Simulation summary

- Ba2AgO2Cl (P-6m2, No. 187): DD-r2SCANH with spin-orbit coupling energy by which the lowest direct gap exceeds the band gap with the DD-r2SCANH functional 0.28 eV
- B2CS (I-42d, No. 122): r²SCAN net magnetic moment μ 0.00 Bohr magnetons per atom
- Zn2NiMn3O8 (zinc nickel manganese oxide) (C2/m, No. 12): r²SCAN formation energy from the elements -1.85 eV per atom
- Ag3F8 (P-1): r²SCAN theoretical density 4.77 g/cm3, cohesive energy 2.63 eV per atom
- NaVI3 (sodium vanadium iodide) (R3c, No. 161): r2SCAN+U+rVV10 theoretical direct band gap 2.26 eV
- NaGaSi2O6 (C2/c): r²SCAN V/N 10.4 Å³/atom; vs measured: volume = 10.41 Å³/atom (190 K, diffraction)
- RbHgScF6 (rubidium mercury scandium fluoride) (Amm2, No. 38): HSE06 theoretical direct band gap 5.72 eV
- vanadium(III) fluoride (R-3c, No. 167): GGA-PBE theoretical density 3.30 g/cm3, energy relative to competing phases -129 meV/atom, cohesive energy 5.09 eV per atom, DOS at the Fermi level 0.76 per eV per atom; vs measured: density = 3.363 g/cm³ (292 K), cohesive energy = 5.09 eV per atom (heats of formation)
- cesium silver bismuth chloride double perovskite: r2SCAN+rVV10 V/N 30.8 Å³/atom; vs measured: volume = 31.43 Å³/atom (293 K, diffraction)
- LiCoFeO3 (lithium cobalt iron oxide) (C2/c, No. 15): r2SCAN+U net magnetic moment μ 0.00 Bohr magnetons per atom
- sodium orthoniobate (P-43m, No. 215): r²SCAN formation energy from the elements -2.36 eV per atom
- TlVCl3 (P63/mmc): r2SCAN+rVV10 formation energy from the elements -1.58 eV per atom
- CuGaBr4 (copper gallium bromide) (P-42c, No. 112): HSE06 theoretical direct band gap 3.34 eV
- wurtz-stannite Li2CdSnS4: r²SCAN formation energy from the elements -1.01 eV per atom
- Mg-Pt-Cu-In compound Mg2PtCuIn2 (Fdd2, No. 43): GGA-PBE net magnetic moment μ 0.00 Bohr magnetons per atom
- Li-Cu compound Li3Cu (R-3m, No. 166): r²SCAN theoretical density 2.30 g/cm3, cohesive energy 2.08 eV per atom, DOS at the Fermi level 0.338 per eV per atom
- MgCoNi2B2 (magnesium cobalt nickel boride) (P6222, No. 180), no spin: r²SCAN bulk modulus B 212 GPa
- CuMn2SnSe4 (I-42m): GGA-PBE formation energy from the elements -0.33 eV per atom
- V2O2(OH)3 (Cm, No. 8): r²SCAN energy relative to competing phases 3 meV/atom
- CsH4IF4 (I-4, No. 82): GGA-PBE V/N 23.2 Å³/atom
- Ba3Ca3InBi2 (P-62m): r²SCAN theoretical density 5.03 g/cm3, energy relative to competing phases -10 meV/atom, cohesive energy 3.01 eV per atom, DOS at the Fermi level 0.63 per eV per atom
- Fe-Ir-Al compound Fe3Ir4Al (P4/mmm, No. 123): r²SCAN formation energy from the elements -0.41 eV per atom
- monoclinic sodium aluminum fluoride: PBE0 theoretical direct band gap 10.02 eV, theoretical density 2.95 g/cm3, energy relative to competing phases -34 meV/atom; vs measured: density = 2.95 g/cm³ (cryolite)
- LiAgCrF6 (P312): HSE06 theoretical band-gap energy 2.12 eV
- Ba2HfTiSe6 (barium hafnium titanium selenide) (P3m1, No. 156): HSEsol theoretical density 6.14 g/cm3, energy relative to competing phases 37 meV/atom
- Pb2SnTaSe2 (lead tin tantalum selenide) (P-6m2, No. 187): r²SCAN theoretical density 9.17 g/cm3, energy relative to competing phases 77 meV/atom, cohesive energy 4.09 eV per atom, DOS at the Fermi level 0.52 per eV per atom
- CmBO3 (P21/m, No. 11): HSE06 maximum magnetic moment on an individual atom 6.44 μ_B, magnetisation μ0M 0.00 T, energy of the lowest non-ferromagnetic order relative to the ferromagnetic state -3 meV per magnetic atom
- IrPSe (P213): HSE06 theoretical direct band gap 2.75 eV
- Ba3Fe2TiO9 (barium iron titanium oxide) (P63mc, No. 186): r²SCAN theoretical direct band gap 1.14 eV
- AuInS2 (gold indium sulfide) (P63/mmc, No. 194): r²SCAN theoretical density 6.55 g/cm3, energy relative to competing phases -11 meV/atom, cohesive energy 3.47 eV per atom
- half-Heusler HfIrSb (F-43m, No. 216): rev-vdW-DF2 V/N 20.9 Å³/atom
- Cs2MnBr5 (cesium manganese bromide) (P4/mmm, No. 123): r2SCAN+U maximum magnetic moment on an individual atom 4.01 μ_B, magnetisation μ0M 0.00 T, energy of the lowest non-ferromagnetic order relative to the ferromagnetic state -32 meV per magnetic atom